[r²SCAN] tetragonal IrRhP (P4/nmm), (113) surface: work function = 4.97 eV
[r2SCAN+U] triclinic V9SiO25 (P-1): ΔEf = -2.26 eV atom⁻¹
[r2SCAN+rVV10] hexagonal Bi3OTe3 (P6_3/m), (11-22) surface: γ_surf = 0.41 J m-2
[r2SCAN+rVV10] monoclinic NpTe3 (P2_1/m): net magnetization = 0.00 μ_B/atom
[HSE] trigonal Sn2Rh2Mg (P-3m1): density = 8.44 g/cm3, signed distance to the hull of all other phases (positive above) = 22 meV/atom
[r²SCAN] orthorhombic TiAl2Ac2BaO9 (Cmmm): bulk modulus K = 192 GPa
[r2SCAN+rVV10] trigonal Nb3TeBrCl6 (P3m1): ΔEf = -1.47 eV atom⁻¹
[HSE] triclinic Al5Mg2Ba2LiN8 (P-1): ΔEf = -1.12 eV atom⁻¹
[r2SCAN+rVV10] trigonal ordered In2Se1.5S1.5 (P3m1), Ag interstitial (Ag_i) (remark: may include the filling of a band): binding energy of an extra silver atom to the host lattice = -1.11 eV
[HSE] cubic dicalcium germanide: computed band gap Eg = 1.03 eV
[r²SCAN] MnSn2 (I4/mcm): bulk modulus K = 56 GPa
[r²SCAN] InNb2CS2 (R-3m): density = 5.82 g/cm3, signed distance to the hull of all other phases (positive above) = 1 meV/atom, cohesive energy Ec = 5.71 eV atom⁻¹, density of states at the Fermi energy = 0.31 per eV per atom
[GGA-PBEsol] rhombohedral Hf3NaN4 (R-3m): net magnetization = 0.00 μ_B/atom
[a hydrogen-like model (on r2SCAN+rVV10's band mass)] orthorhombic Mg6AsPN2 (Imm2), substitutional Se on the N site (Se_N) (remark: a hydrogen-like estimate): HSE06 selenium donor ionization energy = 0.01 eV, deepest defect level from the nearest band edge (HSE06) = 0.01 eV
[r²SCAN] triclinic Rb5Mn2O12 (P-1): volume = 18.3 Å^3/atom
[SCAN] tetragonal CrO5P (P4/n) (remark: the magnetic order is undecided): maximum on-site magnetic moment = 0.79 Bohr magnetons, saturation magnetization = 0.15 T, magnetic energy difference ΔE = E_other − EFM (lowest-energy other order) = 0.0 meV per magnetic atom
[r²SCAN] monoclinic Pb4Pt3Ir (P2_1/m): bulk modulus K = 118 GPa
[r2SCAN+rVV10] rhombohedral Sn2KRbO3 (R-3m): shear modulus of elasticity = 24 GPa, Young's modulus (Y) = 58 GPa
[r2SCAN+rVV10] trigonal Ga2PtNi2La5Si3BrF (P3m1): bulk modulus K = 74 GPa
[r²SCAN] monoclinic Hf3ScN5 (Cm): volume = 12.8 Å^3/atom
[the study of doping limits (r2SCAN, against HSE06's band edges)] trigonal Zn5MgO6 (P31m): p-type Fermi-level pinning energy above the valence-band maximum = 0.18 eV, n-type doping limit below the CBM = -1.51 eV
[r²SCAN] NaAgMgGeO4 (Pc): shear modulus of elasticity = 31 GPa, Young's modulus (Y) = 82 GPa
[revTPSS] trigonal SrO (strontium oxide) (P-3m1): volume = 17.2 Å^3/atom; vs measured: SrO (Fm-3m): volume 17.18 Å³/atom (diffraction)
[r2SCAN+rVV10] tetragonal Ta3Sr2Cs2O10 (I4/mmm), (001) surface: work function = 2.17 eV
[r2SCAN+rVV10] hexagonal PbCa2F6 (P-6): shear modulus of elasticity = 42 GPa, Young's modulus (Y) = 110 GPa
[HSE] HfTiO4 (P21/c): computed band gap Eg = 4.56 eV; vs measured: HfTiO4 (orthorhombic, Pbcn): optical gap 3.42 eV (film, as deposited, indirect allowed transition, XPS Hf:Ti 0.48:0.52, optical absorption)
[r²SCAN] rhombohedral ReTi4Mg3N8 (R-3m): net magnetization = 0.05 μ_B/atom
[HSE] cubic GaB26As27 (F-43m): computed band gap including spin-orbit coupling = 1.67 eV
[r2SCAN+U] K2CuV2O8 (P21), element: O: surface oxygen vacancy formation energy = -1.23 eV
[r2SCAN+rVV10] cubic SrGeO3 (strontium germanate) (Pm-3m): net magnetization = 0.00 μ_B/atom
[HSE] monoclinic GaCu11Sr3RbO16 (Cm): volume = 14.2 Å^3/atom
[G0W0 from r2SCAN (with r2SCAN's spin-orbit coupling added)] monoclinic Al2GaSb3 (Cc): computed lowest direct G₀W₀ quasiparticle gap including SOC = 1.56 eV, computed Eg,dir − Eg (G0W0+SOC) = 0.00 eV